Simulation summary

We ran LDA on O5V2 [Pmmn] and found that its distance from O to its farthest first-shell neighbor is 2.020 Å. We ran PET-OMat-S (machine-learned potential) on perovskite KZnF3 [Pm-3m] (-1.5% uniaxial strain along [001]) and found that its cell volume per atom is 14 A^3/atom. In experiments on unstrained KZnF3 (Pm-3m), the volume is 13.29 Å³/atom (diffraction).